formula & space group & case & functional & remark & result & experiment \\
\hline
the gas-phase reaction V(iPr)4 → V(iPr)3 + iPr & - & - & a collision-limit estimate on ωB97M(2)//PBE0-D3(BJ) & not checked against measurements & log10 of the upper limit to the high-pressure-limit rate constant (s⁻¹) at 200 °C -2.6; log10 of the upper limit to the high-pressure-limit rate constant (s⁻¹) at 300 °C 1.3; log10 of the upper limit to the high-pressure-limit rate constant (s⁻¹) at 400 °C 4.1 & - \\
amorphous mixed oxide of indium, gallium and zinc in the atomic proportions 1:2:1 & - & Ga atom (bonded to 4 O; 3.29 Å from the defect) at interstitial H (charge -1; as H on metal; nearest metals Zn at 1.7 Å, Ga at 1.9 Å, Ga at 2.5 Å, Ga at 2.8 Å and Zn at 3.1 Å) & r2SCAN & not checked against measurements; a learned potential made the glass; usually not the lowest form at this charge; includes a lasting rearrangement of the glass; without the cell's charged background, about 0.2 eV higher per unit of positive charge; with the core hole its sign may differ & initial-state Ga 1s core-level binding energy shift relative to the Ga average in the defect-free film -0.09 eV; Ga 1s binding energy shift in the initial-state approximation, relative to the same atom without the defect 0.04 eV & - \\
O2 adsorbed on Ni-terminated δ-Ni2Si(100) (axes b < a < c) & - & - & r2SCAN+rVV10//rev-vdW-DF2 & the same calculation in rev-vdW-DF2 missed its lab check on binding energies; some starts fell apart, so it may be short-lived & adsorption free energy in the harmonic approximation at 200 °C and 10 Pa -0.58 eV; adsorption free energy in the harmonic approximation at 300 °C and 10 Pa -0.34 eV; adsorption free energy in the harmonic approximation at 400 °C and 10 Pa -0.10 eV & - \\
hydroxylated (-111) surface of monoclinic HfO2 with 2.3 terminal and 2.3 bridging OH groups per nm² & - & surface Hf atom (bonded to 6 O, and to Cl of the adsorbate; 1.8 Å below the adsorbate-free surface's top heavy atom; one of 3 alike) beside reacted HfCl4 (split into Cl3Hf (on Hf and O) and Cl (on Hf)), at a coverage of 0.76/nm² & r2SCAN ΔSCF on r2SCAN+rVV10 geometries & its lab check passed, but had no case like this; its calibration, in a metal, may not carry over; other products may be lower; less sure for a transition metal in a compound & EB(Hf 4f7/2) (adsorbate-free surface E_vac = 0, calibrated to one experimental line) 21.43 eV & - \\
amorphous organosilicate dielectric (SiCOH) averaging 0.67 methyl groups per silicon atom (simulated as Si27C18O45H54) & - & one HF molecule, energetically preferred site in one glass model, centered 2.61 Å from the nearest atom of the unperturbed network, closest approach H–O at 1.69 Å, guest at rest & r2SCAN+rVV10 & the glass is a bond-switching model & total Bader charge of the molecule -0.05 e; guest molecule bond length 0.955 Å; maximum displacement d_max of any glass atom 0.22 Å; strain energy of the glass network 0.06 eV & - \\
O-covered Mo(110) (0.50 ML, threefold sites, 2×1) & - & surface Mo atom (bonded to O and 10 Mo, and to N of the adsorbate; 1.0 Å below the adsorbate-free surface's top heavy atom; one of 2 alike) beside intact adsorbed ZrCp(NMe2)3, at a coverage of 0.89/nm² & r2SCAN ΔSCF on r2SCAN+rVV10 geometries & its lab check passed, but had no case like this; at best metastable, as a reacted form is lower & EB(Mo 3d5/2) (EF = 0, calibrated to one experimental line) 228.01 eV; molybdenum 3d5/2 core-electron binding energy shift (ΔCEBE) from the same level in the substrate 0.11 eV; Mo 3d5/2 XPS shift due to initial-state effects, measured from the substrate's own peak 0.29 eV; Mo 3d5/2 core-level shift from the substrate line (final-state part only) -0.18 eV & - \\
monoclinic (P21/c) ZrO2 with Al on 12.5% of cation sites and F on 6.25% of anion sites & - & zero external stress, random alloy modelled by one Zr28Al4O60F4 SQS & PBEsol & - & orientationally averaged static dielectric constant, clamped cell 19.5; smallest eigenvalue of the static εr tensor at zero strain change 16.5; intermediate principal static dielectric constant at constant strain 20.1; largest principal static dielectric constant at fixed strain 21.8 & - \\
AlH(CH3)2(ads) on RhAl(110) with Al/Rh termination & - & - & r2SCAN+rVV10//rev-vdW-DF2 & the same calculation in rev-vdW-DF2 missed its lab check on binding energies; a bond is so stretched that an adsorbate may be little more than its pieces & adsorption free energy in the harmonic approximation at 200 °C and 10 Pa -1.45 eV; adsorption free energy in the harmonic approximation at 300 °C and 10 Pa -1.19 eV; adsorption free energy in the harmonic approximation at 400 °C and 10 Pa -0.94 eV & - \\
gaseous YCp2 & - & name: bis(cyclopentadienyl)yttrium & ωB97X-D3(BJ) & - & Y Hirshfeld charge 0.32 e; partial charge per Cp ligand (Hirshfeld) -0.16 e; Hirshfeld spin on Y 0.84; Hirshfeld spin population on each cyclopentadienyl ligand 0.08 & - \\
bilayer of H-WSTe (S-W-Te from the bottom) on MoSe2 sliding from AbA BaB to AbA CbC stacking & - & stacking sequence read from the bottom up, capital letters denote anions, lattice-matched by strain & r2SCAN+rVV10 & not checked against measurements & unit cell length a 3.326 Å; isotropic in-plane strain imposed on the MoSe2 layer 0.72 %; biaxial strain of the H-WSTe (S-W-Te from the bottom) layer -0.72 %; magnitude of the electrostatic potential step across a lone H-WSTe layer on this lattice 1.475 V; Δ(V_vac,top − V_vac,bottom) -28.9 mV; half the magnitude of the change in 2D out-of-plane polarization on switching 0.128 pC/m & - \\
am-InGaZnO4 & - & O atom (bonded to 2 In and 2 Zn; 3.68 Å from the defect) at an O vacancy holding one H (charge -1; as H on metal; the missing O was bonded to 3 In and 1 Zn; nearest metals Zn at 1.5 Å, Zn at 1.7 Å, Zn at 1.8 Å, Zn at 2.4 Å and Zn at 3.2 Å) & HSE06 on r2SCAN geometries & such values missed their lab check; a learned potential made the glass; metals trap two of the electrons, and in HSE06 such forms are almost never as stable as charge +1; includes a lasting rearrangement of the glass & ¹⁷O quadrupole coupling constant (C_Q) 2.93 MHz & - \\
amorphous mixed oxide of indium, gallium and zinc in the atomic proportions 5:1:3 & - & Ga atom (neighbours O at 1.80, 1.81, 1.82 and 1.96 Å; nearest metal Ga at 3.02 Å; 2.63 Å from the defect) at interstitial H (charge +1; as a hydroxyl; nearest metals Zn at 2.4 Å, In at 2.6 Å, Ga at 2.6 Å, In at 2.8 Å and In at 3.1 Å) & HSE06 ΔSCF on r2SCAN geometries & not checked against measurements; a learned potential made the glass; without the cell's charged background, about 0.2 eV higher per unit of positive charge & Ga 2p core-level binding energy shift relative to the Ga average in the defect-free film 0.12 eV & - \\
HF-induced Si–N bond breaking in water at the SiF-NH vertex of a Si4(NH)6 cage that represents silicon nitride and carries H at its remaining vertices & - & microsolvated by 3 extra waters, 1 mol/L etchant, associative route & ωB97M-V/C-PCM//B3LYP-D4 & this method missed its lab check; in ωB97M-V/SMD it lies below a neighboring minimum, so is no barrier from that side & relative free energy of TS2 at 25 °C (Si-N cleavage, separated reactants taken as zero) -34.7 kJ/mol & - \\
Rh2KAs2 & I4/mmm, No. 139 & - & r2SCAN & - & lattice parameter a 4.000 Å; cell length c 13.430 Å & a = 3.987 Å \\
amorphous Al2O3 with 7.2×10¹⁴ OH/cm² & - & reaction [C4H10O3P]* + Mo(PhEt)2 → [C4H10O3P]Mo(PhEt)* + PhEt (Mo(PhEt)2 = bis(ethylbenzene)molybdenum) at a full inhibitor layer of butylphosphonic acid (bound by BuPO3H2 + OH* → PC4H10O3* + H2O; 5.4 per nm²), lateral cell area 1.11 nm², under 10 Pa of gas & transition-state theory on HSE06-D3(BJ)//r2SCAN+rVV10 & not checked against measurements; from a constrained structure, not a true saddle; one patch of a glass that a learned potential made; the constraint may raise the top; the reference layer relaxed to a lower form; the slab has a lower form; with estimated vibrations & log10 of the reaction probability at 250 °C -38.6 & - \\
an antiparallel bilayer of ZrSe2 midway between AbC AcB and AbC BaC stacking & - & at -4% biaxial strain, sites lettered from the bottom, anions in capitals & HSE06-D3(BJ) on r2SCAN+rVV10 geometries & not checked against measurements; sensitive to the layer spacing, which this method didn't relax & energy difference relative to the AbC AcB stacking configuration 18.97 meV per unit cell & - \\